Crystal  Space group  experimental value  Functional  Remark  Result
ordered MgSn<sub>0.5</sub>Si<sub>0.25</sub>Ge<sub>0.25</sub>O<sub>3</sub>  R3, rhombohedral  -  MACE-MPA-0 (machine-learned potential)  -  single-crystal elastic constant C44 102.7 GPa; VRH Poisson's ratio 0.263; polycrystalline longitudinal sound velocity 7.967 km s⁻¹; transverse elastic wave velocity in the polycrystal 4.515 km s⁻¹; Debye temperature (elastic) 685.0 K
TaP (tantalum phosphide)  I4<sub>1</sub>md, tetragonal  -  r2SCAN meta-GGA  -  single-crystal elastic constant C44 120.7 GPa; VRH Poisson's ratio 0.255; polycrystalline longitudinal sound velocity 5.854 km s⁻¹; transverse elastic wave velocity in the polycrystal 3.358 km s⁻¹; Debye temperature (elastic) 443.1 K
ordered Ga<sub>0.5</sub>Al<sub>1.5</sub>BN<sub>3</sub>  P31m, trigonal  -  PET-OMat-S (machine-learned potential)  -  single-crystal elastic constant C44 118.0 GPa; VRH Poisson's ratio 0.247; empirical-model Hv 20.70 GPa; polycrystalline longitudinal sound velocity 10.23 km s⁻¹; transverse elastic wave velocity in the polycrystal 5.930 km s⁻¹; Debye temperature (elastic) 938.5 K
Pt  Fm-3m, cubic  C44 76.5 GPa (fcc)  r2SCAN meta-GGA  -  single-crystal elastic constant C44 63.10 GPa
EuPd<sub>2</sub>PAs  P4mm, tetragonal  -  SevenNet-l3i5 (machine-learned potential)  -  single-crystal elastic constant C44 25.21 GPa
Ta3Co3Ge2Si  P-6  -  SevenNet-0 (machine-learned potential)  -  single-crystal elastic constant C44 60.13 GPa; VRH Poisson's ratio 0.394; polycrystalline longitudinal sound velocity 4.511 km s⁻¹; transverse elastic wave velocity in the polycrystal 1.885 km s⁻¹; Debye temperature (elastic) 263.5 K
ordered In<sub>0.75</sub>Ga<sub>0.25</sub>Te  P3m1, trigonal  -  PBE+D3(BJ)  -  single-crystal elastic constant C44 11.68 GPa; VRH Poisson's ratio 0.251
Sr<sub>2</sub>TiBiO<sub>6</sub> (strontium titanium bismuth oxide)  P4/mmm, tetragonal  -  SevenNet-0 (machine-learned potential)  -  single-crystal elastic constant C44 54.00 GPa
ordered KI<sub>0.75</sub>Cl<sub>0.25</sub>  Pm-3m, cubic  -  DFT (PBE)  -  single-crystal elastic constant C44 4.16 GPa; VRH Poisson's ratio 0.273; polycrystalline longitudinal sound velocity 2.702 km s⁻¹; transverse elastic wave velocity in the polycrystal 1.510 km s⁻¹; Debye temperature (elastic) 142.8 K
Ca-Cd compound CaCd<sub>2</sub>  P6<sub>3</sub>/mmc, hexagonal  -  PET-OMat-S (machine-learned potential)  -  single-crystal elastic constant C44 13.16 GPa; VRH Poisson's ratio 0.331; polycrystalline longitudinal sound velocity 3.121 km s⁻¹; transverse elastic wave velocity in the polycrystal 1.567 km s⁻¹; Debye temperature (elastic) 177.0 K
Ga<sub>3</sub>Al<sub>2</sub>InN<sub>3</sub>P<sub>3</sub>  P31m, trigonal  -  PET-MAD-S 1.6 (machine-learned potential)  -  single-crystal elastic constant C44 52.18 GPa; VRH Poisson's ratio 0.269; empirical-model Hv 9.533 GPa; polycrystalline longitudinal sound velocity 6.683 km s⁻¹; transverse elastic wave velocity in the polycrystal 3.755 km s⁻¹; Debye temperature (elastic) 495.2 K
Ti-W-Al compound TiWAl<sub>6</sub>  P4/mmm, tetragonal  -  PET-OMAD-S (machine-learned potential)  -  single-crystal elastic constant C44 91.04 GPa; VRH Poisson's ratio 0.285; polycrystalline longitudinal sound velocity 6.213 km s⁻¹; transverse elastic wave velocity in the polycrystal 3.408 km s⁻¹; Debye temperature (elastic) 457.4 K
Al2PAs  P-4m2  -  GFN1-xTB (tight binding)  -  single-crystal elastic constant C44 42.56 GPa; VRH Poisson's ratio 0.295; empirical-model Hv 4.937 GPa; polycrystalline longitudinal sound velocity 6.039 km s⁻¹; transverse elastic wave velocity in the polycrystal 3.254 km s⁻¹; Debye temperature (elastic) 389.0 K
TaVC (tantalum vanadium carbide)  P3m1, trigonal  -  PET-OMat-S (machine-learned potential)  -  single-crystal elastic constant C44 72.58 GPa; VRH Poisson's ratio 0.312; polycrystalline longitudinal sound velocity 5.663 km s⁻¹; transverse elastic wave velocity in the polycrystal 2.959 km s⁻¹; Debye temperature (elastic) 425.0 K
ZrMoN<sub>2</sub> (zirconium molybdenum nitride)  R-3m, rhombohedral  -  PET-OMAD-S (machine-learned potential)  -  single-crystal elastic constant C44 201.5 GPa
BaSnHfZrO<sub>6</sub>  R3m, rhombohedral  -  MACE-MPA-0 (machine-learned potential)  -  single-crystal elastic constant C44 46.87 GPa
Co-Ni-Ru compound CoNi<sub>2</sub>Ru  P3m1, trigonal  -  MACE-MPA-0 (machine-learned potential)  -  single-crystal elastic constant C44 86.78 GPa; VRH Poisson's ratio 0.288; polycrystalline longitudinal sound velocity 5.939 km s⁻¹; transverse elastic wave velocity in the polycrystal 3.238 km s⁻¹; Debye temperature (elastic) 472.7 K
Te-I  -  C44 31.3 GPa (single crystal, 295 K, sound velocity), Poisson's ratio 0.33 (hexagonal), longitudinal speed of sound 2610 m/s, or 2.61 km/s (hexagonal, 293 K), transverse speed of sound 1.41 km/s (polycrystal, 98% dense, ultrasonic pulse-echo), Debye temperature 152 K (calorimetric, handbook value)  MACE-MPA-0 (machine-learned potential)  doubtful: it relaxed to a cell whose proportions differ from the given one's by over 8%  single-crystal elastic constant C44 17.66 GPa; VRH Poisson's ratio 0.389; polycrystalline longitudinal sound velocity 2.914 km s⁻¹; transverse elastic wave velocity in the polycrystal 1.242 km s⁻¹; Debye temperature (elastic) 130.8 K
Nb-Co-Ag compound Nb<sub>2</sub>Co<sub>3</sub>Ag  R-3m, rhombohedral  -  MACE-MPA-0 (machine-learned potential)  -  single-crystal elastic constant C44 49.09 GPa; VRH Poisson's ratio 0.365; polycrystalline longitudinal sound velocity 5.236 km s⁻¹; transverse elastic wave velocity in the polycrystal 2.415 km s⁻¹; Debye temperature (elastic) 335.5 K
Lu6GaAlC2  P4/mmm  -  PET-OMat-S (machine-learned potential)  -  single-crystal elastic constant C44 68.06 GPa
BiSbSe<sub>2</sub>Te  R3m, rhombohedral  -  MACE-MPA-0+D3(BJ) (machine-learned potential)  -  single-crystal elastic constant C44 19.33 GPa; VRH Poisson's ratio 0.309
RuCoNi<sub>2</sub>Si<sub>8</sub> (ruthenium cobalt nickel silicide)  R3m, rhombohedral  -  SevenNet-0 (machine-learned potential)  -  single-crystal elastic constant C44 15.91 GPa; VRH Poisson's ratio 0.454; polycrystalline longitudinal sound velocity 5.946 km s⁻¹; transverse elastic wave velocity in the polycrystal 1.726 km s⁻¹; Debye temperature (elastic) 245.0 K
LiAgS (lithium silver sulfide)  F-43m, cubic  -  DFT (PBEsol)  -  single-crystal elastic constant C44 23.96 GPa; VRH Poisson's ratio 0.335; polycrystalline longitudinal sound velocity 4.395 km s⁻¹; transverse elastic wave velocity in the polycrystal 2.188 km s⁻¹; Debye temperature (elastic) 283.7 K
fcc Au  -  C44 43.6 GPa (fcc, single crystal), Poisson's ratio 0.42 (fcc), longitudinal speed of sound 3280 m/s, transverse speed of sound 1.2 km/s (approximate), Debye temperature 165 K (fcc, 0 K, calorimetric)  r2SCAN meta-GGA  -  single-crystal elastic constant C44 26.03 GPa; VRH Poisson's ratio 0.443; polycrystalline longitudinal sound velocity 3.103 km s⁻¹; transverse elastic wave velocity in the polycrystal 0.993 km s⁻¹; Debye temperature (elastic) 129.4 K